Calculated properties

When IrGa2 (P-62m) is calculated with rev-vdW-DF2, the cell volume per atom is 15.1 Å³/atom. Measurements on IrGa2 (Cmcm) find a volume of 15.32 Å³/atom (diffraction).
We ran LDA on LiYS₂ (P3̄m1) and found that its cell volume per atom is 19.3 Å³/atom.
We ran vdW-DF-C09 on PtAu₂ (P3̄m1) and found that its cell volume per atom is 16.4 Å³/atom.
When YCuOS (R3̄m) is calculated with HSE06, the cell volume per atom is 15.5 Å³/atom.
When Mg₃Pd₆Ag₂Au (C2/m) is calculated with EAM (force field) (remark: doubtful: it relaxed to a cell whose proportions differ from the given one's by over 8%), the cell volume per atom is 16.6 Å³/atom.
When Ag₂CuGeS₄ (I4̄) is calculated with r2SCAN+SOC, the cell volume per atom is 20.7 Å³/atom.
When MgCu₃In₂ (P3̄m1) is calculated with r2SCAN, the cell volume per atom is 16.1 Å³/atom.
We ran r2SCAN+D3(BJ) on Sn4Te2S3Se3 (P3m1) and found that its cell volume per atom is 26.8 Å³/atom.
We ran r2SCAN+D4 on 3R-CuAlO₂ (ε_[112̄0] = -0.8%, uniaxial) and found that its cell volume per atom is 9.8 Å³/atom. When unstrained CuAlO2 (R-3m) is measured, the volume is 10.04 Å³/atom (diffraction).
When Ni₂CuIn (I4̄m2) is calculated with PBEsol, the cell volume per atom is 12.8 Å³/atom.
We ran vdW-DF3-opt2 on Ba₃InO₄F (I4/mcm) and found that its cell volume per atom is 17.9 Å³/atom.
When InGa2AlSb4 (Amm2) is calculated with LDA, the cell volume per atom is 29.7 Å³/atom.
When Li₃Sc₃Ag₃AlGa₂ (Imm2) is calculated with HSE06, the cell volume per atom is 16.7 Å³/atom.
When BaSr₂Mg₂O₅ (C2/m) is calculated with PBEsol, the cell volume per atom is 14.6 Å³/atom.
We ran HSE12+SOC on TaNb₃C₂P₂ (P3m1) and found that its cell volume per atom is 13.3 Å³/atom.
We ran PET-MAD-S 1.6 (machine-learned potential) on SrRu₂O₆ (P3̄1m) ((101̄0) biaxial strain, ε = +1.6%) and found that its cell volume per atom is 13.9 Å³/atom.